r²SCAN gives orthorhombic MgBeF4 [Cmcm] a theoretical minimum direct band gap of 8.23 eV.
HSE predicts that tetragonal magnesium dihydride [I41/amd] has a theoretical minimum direct band gap of 5.80 eV.
r²SCAN gives orthorhombic CsPdTlAs2 [Pmma] a theoretical minimum direct band gap of 0.48 eV.
r²SCAN+rVV10 predicts that monoclinic NaGaI4 [Pc] has a theoretical minimum direct band gap of 3.13 eV.
HSE gives monoclinic barium iodate [Cm] a theoretical minimum direct band gap of 4.50 eV.
HSE predicts that monoclinic sodium wolframate [C2/c] has a theoretical minimum direct band gap of 5.57 eV.
r²SCAN+rVV10 predicts that Cs3Sb2I9 [P-3m1] has a theoretical minimum direct band gap of 1.57 eV.
r²SCAN+U gives Li2Ni2TiO5 [C2] a theoretical minimum direct band gap of 2.78 eV.
r²SCAN+U gives rhombohedral NiMnIn2O6 [R3] a theoretical minimum direct band gap of 2.05 eV.
HSE predicts that RbAg3Te2 [C2/m] has a theoretical minimum direct band gap of 1.01 eV.
r²SCAN+rVV10 predicts that cubic Cs2Sn2O3 [I213] has a theoretical minimum direct band gap of 1.70 eV.
HSE predicts that orthorhombic LiLaO(OH)2 [Fmmm] has a theoretical minimum direct band gap of 4.83 eV and a crystal density of 3.85 g/cm3.
r²SCAN+rVV10 predicts that CsNaHfF6 [F-43m] has a theoretical minimum direct band gap of 8.27 eV.
HSE gives AuSbTe2 [P3m1] a theoretical minimum direct band gap of 0.55 eV and a crystal density of 7.73 g/cm3.
HSE gives hexagonal barium molybdate(VI) [P-6] a theoretical minimum direct band gap of 4.08 eV. Experiment gives BaMoO4 (scheelite, I41/a) an optical gap of 4.3 eV (powder, solid-state synthesis at 900 C, crystallite size 154 nm, UV-Vis absorption).
HSE gives orthorhombic lead diformate [Imm2] a theoretical minimum direct band gap of 5.33 eV.
HSE gives orthorhombic Sr2WO5 [Pna21] a theoretical minimum direct band gap of 4.49 eV and a theoretical Eg^SOC of 4.45 eV. Experiment gives it a band gap of 4.0 eV (powder, UV-vis diffuse reflectance).
GGA-PBEsol predicts that marcasite-type iron diphosphide has a theoretical minimum direct band gap of 0.68 eV.
HSE gives orthorhombic Sr3Ag2O6 [Pmmm] a theoretical minimum direct band gap of 2.69 eV.
HSE gives orthorhombic ordered W0.5Mo0.5Te2 [Pmma] a theoretical minimum direct band gap of 1.30 eV.
HSE predicts that monoclinic potassium lead chloride [P21/c] has a theoretical minimum direct band gap of 4.73 eV. In the lab, KPb2Cl5 (P21/c) shows a band gap of 4.79 eV (monoclinic).
HSE predicts that rhombohedral La2GeI2 [R-3m] has a theoretical minimum direct band gap of 0.79 eV and a theoretical Eg^SOC of 0.63 eV.
HSE gives orthorhombic Ag3TeI [Pmmn] a theoretical minimum direct band gap of 0.86 eV.
HSE gives monoclinic RaTeI [P21/c] a theoretical minimum direct band gap of 1.87 eV.